NiCo3Si8 in C2/m, -1.5% equibiaxial strain in (100); GGA-PBE; theoretical electronic band gap: 0.0 eV
SnSiO4 in P321; HSE06@PBE; theoretical electronic band gap: 4.1 eV
GeSi3O8 in Immm; PBE0@PBE; theoretical electronic band gap: 6.7 eV
Ge5Si9 in R3m; GGA-PBEsol; theoretical electronic band gap: 0.3 eV
PbAu3 in Pmmn; PBE+D3; theoretical electronic band gap: 0.0 eV
cubic barium fluoride, (110) in-plane biaxial strain of -3%, no out-of-plane cell relaxation; PW91; theoretical electronic band gap: 7.0 eV; vs lab value: unstrained BaF2 (cubic fluorite, Fm-3m): band gap = 11.0 eV
FeNi3 in Fm-3m; AM05; theoretical electronic band gap: 0.0 eV
AlGaIn2P4 in R3m; GGA-PBE; theoretical electronic band gap: 0.8 eV; vs lab value: Al0.25Ga0.25In0.5P (alloy, F-43m): band gap = 2.25 eV (disordered alloy, at direct-indirect crossover composition)
WNbMo2 in P2/m, on the lattice of TaNbMo2; GGA-PBEsol; theoretical electronic band gap: 0.0 eV
CsCl-type ruthenium monosilicide in Pm-3m, uniaxial [110] strain of -3%; GGA-PBE; theoretical electronic band gap: 0.0 eV; vs lab value: unstrained RuSi (P213): band gap = 0.26 eV (electrical transport)
Sr6SiGeO2 in Imm2; PBE+D3; theoretical electronic band gap: 0.2 eV
InYSi2O7 in C2; GGA-PBE; theoretical electronic band gap: 3.5 eV
ZnCa2N2 in I4/mmm, +2.4% equibiaxial strain in (001); GGA-PBE; theoretical electronic band gap: 0.9 eV; vs lab value: unstrained ZnCa2N2 (crystalline ZnCa2N2, I4/mmm): band gap = 1.6 eV (powder)
In3Au2Pd in R3m, +1% equibiaxial strain in (0001); GGA-PBE; theoretical electronic band gap: 0.0 eV
CdMg2Ge3O6 in Cm, pressure: 6 GPa; HSE06@PBE; theoretical electronic band gap: 1.8 eV
CaRbBr2I in Pmma, +2.4% strain along [001], no Poisson relaxation; DFT-LDA; theoretical electronic band gap: 3.1 eV
GaIn3P4 in Cm, uniaxial [001] strain of -0.5%; GGA-PBEsol; theoretical electronic band gap: 0.6 eV; vs lab value: In0.75Ga0.25P (P63mc): band gap = 1.6 eV (nanostructure, 10 K, photoluminescence assigned to band-to-band emission)
BaSe (barium selenide) in Fm-3m, constrained to the BaS lattice; HSEsol; theoretical electronic band gap: 2.5 eV; vs lab value: unstrained BaSe (NaCl structure, Fm-3m): band gap = 3.42 eV (2 K, indirect, X-Gamma)
SiGe in Ama2, applied [001]–[010] shear of +3%; PBE0; theoretical electronic band gap: 1.6 eV; vs lab value: Si0.5Ge0.5 (alloy, amorphous): optical gap = 1.45 eV (film, hydrogenated a-Si,Ge:H, about 50 at.% Ge, glow discharge, Tauc plot)
PdCo2VSi2 in P2_1/m; GGA-PBEsol; theoretical electronic band gap: 0.0 eV
MgZn3Se4 in Pm-3m; r2SCAN+rVV10; theoretical electronic band gap: 0.0 eV
ZrTa3Si4 in Pmm2, at 12 GPa; DFT-LDA; theoretical electronic band gap: 0.0 eV
Hf2PbSrO6 in Amm2; PW91; theoretical electronic band gap: 3.5 eV
NbTaLi2O6 in C2, +1% equibiaxial strain in (100); PBE0@PBE; theoretical electronic band gap: 6.5 eV